DFT results

Within rev-vdW-DF2, WPtS$_{2}$Se$_{2}$ [Cm] is found to have a volume of 20.0 Å³/atom.

Within r²SCAN, Pd$_{2}$Au$_{3}$CoIn$_{3}$ [P-62m] (P = 5 GPa) is found to have a volume of 16.8 Å³/atom.

Within r²SCAN, ZrSiS$_{4}$ [I4$_{1}$/amd] is found to have a volume of 21.2 Å³/atom.

Within rev-vdW-DF2, VNO$_{2}$F$_{6}$ [Cmmm] is found to have a volume of 12.5 Å³/atom.

Within PET-OMAD-S (machine-learned potential), LaLuAsBi [R3m] is found to have a volume of 29.0 Å³/atom.

CaPdO$_{3}$ [P6$_{3}$/mmc] (P = 12 GPa) was studied in GGA-PBEsol, where its volume equals 11.4 Å³/atom.

Within PET-MAD-S 1.6 (machine-learned potential), NaSrHgBi [F-43m] (biaxial ε$_{∥}$ = -3%, (001) plane) is found to have a volume of 29.9 Å³/atom.

Experiment gives PdCu (Pm-3m) a volume of 13.34 Å³/atom (diffraction). CsCl-type PdCu was studied in EAM (force field), where its volume equals 13.7 Å³/atom.

As measured, CrCoGe (P63/mmc) has a volume of 12.43 Å³/atom (300 K, diffraction). Within GGA-PBEsol, CrCoGe [P63/mmc] is found to have a volume of 11.8 Å³/atom.

WAu4 [I4/m] was studied in r²SCAN, where its volume equals 17.0 Å³/atom.

Mo$_{3}$Au$_{5}$ [Cmmm] (P = 6 GPa) was studied in HSE, where its volume equals 16.3 Å³/atom.

Fe$_{4}$PtCo$_{3}$ [C2/m] was studied in GGA-PBEsol, where its volume equals 11.5 Å³/atom.

Ti$_{2}$AlC MAX phase [P6$_{3}$/mmc] (uniaxially strained by -1% along [1-100]) was studied in DFT-LDA, where its volume equals 13.2 Å³/atom.

Within r²SCAN, Cs$_{2}$Rb$_{2}$HgSb$_{2}$ [R-3m] is found to have a volume of 53.0 Å³/atom.

C2N4O4Se3 [C2/c] was studied in rVV10, where its volume equals 15.9 Å³/atom.

Within r²SCAN, Cu2ZnGeS2Se2 [C2] is found to have a volume of 20.1 Å³/atom.

As measured, unstrained CuInS2 (I-42d) has a volume of 21.04 Å³/atom (diffraction). Within rMS-RPBEl, CuAu-type CuInS$_{2}$ (uniaxially strained by -1% along [110]) is found to have a volume of 21.7 Å³/atom.

Within GGA-PBEsol, LuHfZr$_{2}$N$_{4}$ [P2/m] is found to have a volume of 11.9 Å³/atom.

In the lab, CuGaS2 (I-42d) shows a volume of 18.72 Å³/atom (diffraction). chalcopyrite CuGaS2 [I-42d] was studied in GGA-PBEsol, where its volume equals 18.6 Å³/atom.

Pb$_{5}$CdSeTe$_{5}$ [P3m1] (biaxial ε$_{∥}$ = -1.6%, (0001) plane) was studied in r²SCAN, where its volume equals 32.2 Å³/atom.

Sr$_{2}$CdH$_{6}$ [I4/mmm] was studied in SCAN+rVV10, where its volume equals 12.7 Å³/atom.

Ti$_{2}$NiCd$_{5}$ [I4/mmm] was studied in HSE, where its volume equals 18.1 Å³/atom.

Within r²SCAN, K$_{2}$Ti$_{4}$O$_{9}$ [C2/m] (uniaxially strained by +2.4% along [010]) is found to have a volume of 13.4 Å³/atom.

Within HSE, YIrAgAl$_{5}$ [C2/m] (uniaxially strained by -1% along [010]) is found to have a volume of 18.2 Å³/atom.

Within GGA-PBEsol, UCoP$_{2}$ [P4/nmm] (uniaxially strained by +2% along [001]) is found to have a volume of 15.2 Å³/atom.

In the lab, unstrained VPt3 (I4/mmm) shows a volume of 14.36 Å³/atom (diffraction). TiAl3-type VPt$_{3}$ (biaxial ε$_{∥}$ = -1.5%, (100) plane) was studied in r²SCAN, where its volume equals 14.6 Å³/atom.

Within GGA-PBEsol, PtCu$_{2}$Te$_{6}$ [P-31m] is found to have a volume of 23.3 Å³/atom.

Mg$_{3}$La$_{3}$IrPd$_{2}$ [P-62m] was studied in PET-OMat-S (machine-learned potential), where its volume equals 23.8 Å³/atom.

UCo4Sn [F-43m] was studied in HSE, where its volume equals 13.4 Å³/atom.

Within vdW-DF-cx, MgIn2 [I4/mmm] is found to have a volume of 24.1 Å³/atom.

Pd9Ni2Au [P4/mmm] (at 3 GPa) was studied in EAM (force field), where its volume equals 14.2 Å³/atom.

LuBiC$_{3}$N$_{6}$ [R3] was studied in GGA-PBEsol, where its volume equals 16.3 Å³/atom.